Calculated properties

La4Ti3O12 in R-3, -1.2% biaxial strain in the (11-20) plane; DFT (PBEsol); static permittivity: 51.0
Ruddlesden-Popper dibarium stannate, +0.5% uniaxial strain along [001]; DD-RSH-CAM; computed band gap: 5.58 eV
hexagonal La2InCuSi2 in P-6m2, #187, on the lattice of La2AgCuSi2; DFT (PBEsol); density of states within about 0.2 eV of the Fermi level: 0.709 states/eV per atom; Drude plasma energy (mean over directions): 2.652 eV; Drude plasma energy (in the basal plane): 2.746 eV; resistivity times mean free path, ρλ (mean over directions): 20.19 10⁻¹⁶ Ω m²; resistivity times mean free path, ρλ (in the basal plane): 21.27 10⁻¹⁶ Ω m²
monoclinic Li2InRhO4 in P2/m, #10; r2SCAN+D3(BJ)-ATM; mean electronic relative permittivity: 4.833; long-wavelength refractive index (mean over directions): 2.198
AlB2-type manganese diboride in P6/mmm, #191; optPBE-vdW; density of states within about 0.4 eV of the Fermi level: 0.275 states/eV per atom; largest spin moment on one atom: 2.333 μB [measured: ordered moment 2.6 μB (powder, for Mn, neutron diffraction)]
tetragonal V2Ru3In in P4/mmm, #123; DFT (r2SCAN); volume: 14.5 Å³ per atom
cubic Ca3PBr3 in Pm-3m, #221, -0.5% uniaxial strain along [001]; DFT (LDA) (remark: doubtful); static permittivity: 11.3
TiW2Sn in Ama2; DFT (PBEsol); energy of formation: -0.02 eV per atom